DFT results

Task: estimate the PET-OMat-S (machine-learned potential) result for SnTiS4 [P2221] (2 + 2 superlattice).
Answer: bulk modulus 10 GPa

Q: What does SevenNet-0+D3(BJ) (machine-learned potential) give for TaYS4 [P2/m]?
A: The volume is 22.2 Å³/atom.

Task: estimate the rMS-RPBEl result for Mo2SiP [Pmc21] (1 + 1 superlattice) (remark: doubtful: it includes the strain energy of another functional's geometry).
Answer: formation energy -0.37 eV/atom

Task: estimate the r²SCAN result for rock-salt PbSe [Fm-3m].
Answer: density 8.059 g/cm³, mean distance to the nearest neighbour 3.089 Å, lattice constant a 6.179 Å and mean distance from Se to its 6 nearest neighbours 3.089 Å
Measurements on it find a density of 8.1 g/cm³ (clausthalite, 288 K) and a = 6.127 Å (rock salt, 300 K, neutron powder diffraction).